β-manganese dioxide (space group P4_2/mnm) by r²SCAN+rVV10 → maximum atomic magnetic moment μ_max 2.38 μ_B, J_s 0.00 T, magnetic energy difference ΔE = E_other − E_FM (lowest-energy other order) -59.6 meV per magnetic atom [measured: ordered moment = 2.34 μB (rutile, for Mn, neutron scattering)]
CaCuF4 (space group I4/mcm) by r²SCAN+rVV10 → maximum atomic magnetic moment μ_max 0.77 μ_B, J_s 0.00 T, magnetic energy difference ΔE = E_other − E_FM (lowest-energy other order) -2 meV per magnetic atom
Rb2Pt3O8 (space group C2/m) by DFT-r2SCAN (remark: the magnetic order is undecided) → maximum atomic magnetic moment μ_max 0.22 μ_B, J_s 0.00 T, magnitude of the spin polarisation of the Fermi-level density of states 0.0 %, magnetic energy difference ΔE = E_other − E_FM (lowest-energy other order) -1 meV per magnetic atom
CrVI2Br2 (space group C2/c) by r²SCAN+U+rVV10 → maximum atomic magnetic moment μ_max 3.60 μ_B, J_s 0.00 T, magnetic energy difference ΔE = E_other − E_FM (lowest-energy other order) -27 meV per magnetic atom
Co2VO5 (space group P-1) by DFT-r2SCAN → maximum atomic magnetic moment μ_max 2.43 μ_B, J_s 0.00 T, magnetic energy difference ΔE = E_other − E_FM (lowest-energy other order) -13 meV per magnetic atom
Pb2TiReO6 (space group C2/m) by r²SCAN+U → maximum atomic magnetic moment μ_max 1.25 μ_B, J_s 0.00 T, magnetic energy difference ΔE = E_other − E_FM (lowest-energy other order) -139 meV per magnetic atom
CsCo4GaSe6 (space group F222) by DFT-r2SCAN → maximum atomic magnetic moment μ_max 2.23 μ_B, J_s 0.00 T, magnetic energy difference ΔE = E_other − E_FM (lowest-energy other order) -127 meV per magnetic atom
CaZnMn2O4 (space group Cmmm) by PBE+U → maximum atomic magnetic moment μ_max 4.28 μ_B, J_s 0.00 T, magnetic energy difference ΔE = E_other − E_FM (lowest-energy other order) -40 meV per magnetic atom
Mn2GaAl (space group P4/mmm) by DFT-r2SCAN → maximum atomic magnetic moment μ_max 3.31 μ_B, J_s 0.00 T, magnitude of the spin polarisation of the Fermi-level density of states 0.0 %, magnetic energy difference ΔE = E_other − E_FM (lowest-energy other order) -59 meV per magnetic atom
RbTiF4 (space group P4/mmm) by r²SCAN+U → maximum atomic magnetic moment μ_max 0.70 μ_B, J_s 0.00 T, magnetic energy difference ΔE = E_other − E_FM (lowest-energy other order) -24 meV per magnetic atom
RbMnScF6 (space group Ima2) by DFT-r2SCAN → maximum atomic magnetic moment μ_max 4.23 μ_B, J_s 0.00 T, magnetic energy difference ΔE = E_other − E_FM (lowest-energy other order) -11 meV per magnetic atom
CaCoAsH (space group P4/nmm) by DFT-r2SCAN → maximum atomic magnetic moment μ_max 0.94 μ_B, J_s 0.00 T, magnitude of the spin polarisation of the Fermi-level density of states 0.0 %, magnetic energy difference ΔE = E_other − E_FM (lowest-energy other order) -4 meV per magnetic atom
AgVP2Se6 (space group P1) by r²SCAN+rVV10 → maximum atomic magnetic moment μ_max 1.84 μ_B, J_s 0.10 T, magnetic energy difference ΔE = E_other − E_FM (lowest-energy other order) 4 meV per magnetic atom [measured: AgVP2Se6 (C2): saturation moment per atom = 0.15 μB (isothermal magnetization)]
Eu2ReC3H (space group Immm) by DFT-r2SCAN → maximum atomic magnetic moment μ_max 6.42 μ_B, J_s 0.00 T, magnitude of the spin polarisation of the Fermi-level density of states 0.0 %, magnetic energy difference ΔE = E_other − E_FM (lowest-energy other order) -22 meV per magnetic atom
NiTa3S6 (space group Cm) by r²SCANh → maximum atomic magnetic moment μ_max 1.46 μ_B, J_s 0.12 T, magnetic energy difference ΔE = E_other − E_FM (lowest-energy other order) -1 meV per magnetic atom
LaFe2P2 (space group I4/mmm) by DFT-r2SCAN → maximum atomic magnetic moment μ_max 2.34 μ_B, J_s 0.00 T, magnitude of the spin polarisation of the Fermi-level density of states 0.0 %, magnetic energy difference ΔE = E_other − E_FM (lowest-energy other order) -108 meV per magnetic atom
MnNi3Be2 (space group P4/mmm) by DFT-r2SCAN → maximum atomic magnetic moment μ_max 3.58 μ_B, J_s 0.00 T, magnitude of the spin polarisation of the Fermi-level density of states 0.0 %, magnetic energy difference ΔE = E_other − E_FM (lowest-energy other order) -248 meV per magnetic atom
EuCo2Os2B4 (space group P-4) by DFT-PBE → maximum atomic magnetic moment μ_max 6.51 μ_B, J_s 0.00 T, magnitude of the spin polarisation of the Fermi-level density of states 0.0 %, magnetic energy difference ΔE = E_other − E_FM (lowest-energy other order) -1 meV per magnetic atom
GdMgAu2 (space group P6_3/mmc) by DFT-PBE → maximum atomic magnetic moment μ_max 6.97 μ_B, J_s 0.00 T, magnitude of the spin polarisation of the Fermi-level density of states 0.0 %, magnetic energy difference ΔE = E_other − E_FM (lowest-energy other order) -2 meV per magnetic atom
PbMn19O20 (space group I4/m) by r²SCAN+U (remark: the magnetic order is undecided) → maximum atomic magnetic moment μ_max 4.28 μ_B, J_s 0.13 T, magnetic energy difference ΔE = E_other − E_FM (lowest-energy other order) -50 meV per magnetic atom
LuCrSe3 (space group Cmcm) by DFT-r2SCAN → maximum atomic magnetic moment μ_max 2.90 μ_B, J_s 0.33 T, magnetic energy difference ΔE = E_other − E_FM (lowest-energy other order) 7 meV per magnetic atom
LiO3 (lithium ozonide) (space group Imm2) by r²SCAN+rVV10 → maximum atomic magnetic moment μ_max 0.27 μ_B, J_s 0.00 T
Cs3NiO2(O2)2 (space group P-1) by DFT-r2SCAN → maximum atomic magnetic moment μ_max 0.65 μ_B, J_s 0.15 T, magnetic energy difference ΔE = E_other − E_FM (lowest-energy other order) 1 meV per magnetic atom
UAu2Al2 (space group P-3m1) by DFT-r2SCAN → maximum atomic magnetic moment μ_max 2.50 μ_B, J_s 0.00 T, magnitude of the spin polarisation of the Fermi-level density of states 0.0 %, magnetic energy difference ΔE = E_other − E_FM (lowest-energy other order) -34 meV per magnetic atom
L21 Ni2CoGa by DFT-r2SCAN → maximum atomic magnetic moment μ_max 2.00 μ_B, J_s 0.00 T, magnitude of the spin polarisation of the Fermi-level density of states 0.0 %, magnetic energy difference ΔE = E_other − E_FM (lowest-energy other order) -5 meV per magnetic atom
Mn2Pt8Si3 (space group I4/mmm) by DFT-r2SCAN → maximum atomic magnetic moment μ_max 4.05 μ_B, J_s 0.00 T, magnitude of the spin polarisation of the Fermi-level density of states 0.0 %, magnetic energy difference ΔE = E_other − E_FM (lowest-energy other order) -95 meV per magnetic atom
PbReO3 (space group Fd-3m) by DFT-r2SCAN → maximum atomic magnetic moment μ_max 1.03 μ_B, J_s 0.00 T, magnitude of the spin polarisation of the Fermi-level density of states 0.0 %, magnetic energy difference ΔE = E_other − E_FM (lowest-energy other order) -19 meV per magnetic atom
cubic Laves phase GdPt2 by DFT-PBE → maximum atomic magnetic moment μ_max 6.95 μ_B, J_s 0.00 T, magnitude of the spin polarisation of the Fermi-level density of states 0.0 %, magnetic energy difference ΔE = E_other − E_FM (lowest-energy other order) -2 meV per magnetic atom [measured: saturation moment per atom = 2.26 μB]
Sc4PtB2As (space group I4/mcm) by DFT-r2SCAN (remark: the magnetic order is undecided) → maximum atomic magnetic moment μ_max 0.07 μ_B, J_s 0.06 T, magnitude of the spin polarisation of the Fermi-level density of states 13 %, magnetic energy difference ΔE = E_other − E_FM (lowest-energy other order) 2.4 meV per magnetic atom
NaTiMoO4 (space group P2/m) by r²SCAN+U → maximum atomic magnetic moment μ_max 1.72 μ_B, J_s 0.00 T, magnetic energy difference ΔE = E_other − E_FM (lowest-energy other order) -141 meV per magnetic atom
Cs2AgCrBr6 (space group Fm-3m) by r²SCAN+U → maximum atomic magnetic moment μ_max 3.00 μ_B, J_s 0.00 T, magnetic energy difference ΔE = E_other − E_FM (lowest-energy other order) -8 meV per magnetic atom
ThMn6Sn6 (space group Immm) by r²SCAN+rVV10 → maximum atomic magnetic moment μ_max 3.71 μ_B, J_s 0.93 T, magnitude of the spin polarisation of the Fermi-level density of states 55 %, magnetic energy difference ΔE = E_other − E_FM (lowest-energy other order) 21 meV per magnetic atom